First-principles data

Task: estimate the DFT (LDA) result for TiMnSb in P4/nmm (+2.25% shear strain between [001] and [100]).
Answer: density of states within about 0.2 eV of the Fermi level 0.535 states/eV per atom

Task: estimate the DFT (LDA) result for GeBi2Se2Te2 in R-3m (at 4 GPa).
Answer: density of states within about 0.2 eV of the Fermi level 0.395 states/eV per atom

Q: What does GAM give for orthorhombic Ga₂FeHf in Cmcm, No. 63?
A: The density of states within about 0.2 eV of the Fermi level is 0.867 states/eV per atom, the spin polarisation near the Fermi level is -68.73 % and the largest spin moment on one atom is 2.036 μB.

Task: estimate the DFT-HSE06 result for cubic Pt₂Np in Fd-3m, No. 227.
Answer: density of states within about 0.2 eV of the Fermi level 0.238 states/eV per atom, spin polarisation near the Fermi level 25.68 % and largest spin moment on one atom 3.821 μB

Task: estimate the LAK result for cubic AgFe₄Hf in F-43m, No. 216.
Answer: density of states within about 0.2 eV of the Fermi level 0.372 states/eV per atom, spin polarisation near the Fermi level -12.96 % and largest spin moment on one atom 2.676 μB

Task: estimate the PBEsol+SOC result for Rh3Co in Pm-3m (-1.5% uniaxial strain along [110]).
Answer: density of states within about 0.2 eV of the Fermi level 1.541 states/eV per atom, largest spin moment on one atom 1.727 μB and largest orbital moment on one atom, in size 0.083 μB

Task: estimate the DFT-PBEsol result for B2 ZnCu.
Answer: density of states within about 0.2 eV of the Fermi level 0.245 states/eV per atom and mean Fermi velocity 13.53 10⁵ m/s

Q: What does DFT-PBEsol give for cubic InAu₂Mg in Fm-3m, No. 225?
A: The density of states within about 0.2 eV of the Fermi level is 0.264 states/eV per atom, the mean Fermi velocity is 13.40 10⁵ m/s, the shear modulus (Hill average) is 18.71 GPa, the Young's modulus (Hill average) is 52.91 GPa, the elastic constant C11 is 108.6 GPa and the elastic constant C12 is 99.68 GPa.

Task: estimate the TASK result for trigonal WRu₂VN₄ in P3m1, No. 156.
Answer: density of states within about 0.2 eV of the Fermi level 0.659 states/eV per atom

Task: estimate the GW (G₀W₀@PBE) result for rock-salt GaTe in Fm-3m, No. 225 (+1% uniaxial deformation along [110]).
Answer: density of states within about 0.2 eV of the Fermi level 0.404 states/eV per atom and mean Fermi velocity 11.27 10⁵ m/s

Task: estimate the DFT-r2SCAN result for MoRu5 in Cmmm (-2% biaxial strain in the (001) plane).
Answer: density of states within about 0.2 eV of the Fermi level 1.026 states/eV per atom, energy relative to the unstrained cell 16.14 meV/atom and mean in-plane stress, positive in tension -9.396 GPa

Q: What does SCAN give for C40 VSi₂?
A: The density of states within about 0.2 eV of the Fermi level is 0.547 states/eV per atom.

Task: estimate the SOGGA result for hexagonal CoMnGe in P6₃/mmc, No. 194 (-0.75% uniaxial deformation along [11-20]).
Answer: density of states within about 0.2 eV of the Fermi level 0.796 states/eV per atom, spin polarisation near the Fermi level -11.45 % and largest spin moment on one atom 2.485 μB
When CoMnGe (hexagonal Ni2In-type, P63/mmc) is measured, the ordered moment is 2.4 μB (for Mn, NMR).

Task: estimate the MS1 result for rhombohedral Sn₂LiCa₄ in R-3m, No. 166.
Answer: density of states within about 0.2 eV of the Fermi level 0.409 states/eV per atom

Q: What does DFT-r2SCAN give for orthorhombic Mn₄C₃O in Cmmm, No. 65?
A: The density of states within about 0.2 eV of the Fermi level is 0.365 states/eV per atom, the spin polarisation near the Fermi level is 7.45 % and the largest spin moment on one atom is 3.147 μB.

Task: estimate the PBEsol+SOC result for cubic Fe₇Co in Fm-3m, No. 225 (remark: doubtful).
Answer: density of states within about 0.2 eV of the Fermi level 1.499 states/eV per atom, largest spin moment on one atom 1.604 μB and largest orbital moment on one atom, in size 0.046 μB